{"formula": "Ag1 Cl6 Cu2 K2", "sg": "C2/m, #12", "xc": "r2SCAN+rVV10", "nearest neighbours (Cu–Cl) [Å]": 2.17, "nearest neighbours (Ag–Cl) [Å]": 2.60, "nearest neighbours (K–Cl) [Å]": 3.10}
{"formula": "C18H18Eu2N2O22", "sg": "P-1, #2", "xc": "r2SCAN+rVV10", "electron mass within layers [m_e]": 18, "electron density of states mass [m_e]": 8.8, "effective density of conduction states at 300 K [per cm³]": 6.5e+20, "distance to the next conduction band of its spin [eV]": 0.00, "distance to the conduction bottom of the other spin [eV]": 2.51, "hole mass [m_e]": 9.0}
{"formula": "Ba3Lu4O9", "sg": "R3", "xc": "GW (G0W0@r2SCAN)", "computed band gap [eV]": 5.47, "observed": "band gap 5.64 eV (powder, diffuse reflectance)"}
{"formula": "Dy6 Mn23", "sg": "Fm-3m, #225", "xc": "DFT (r2SCAN)", "site moments without 4f moments (Dy) [μB]": 0.13}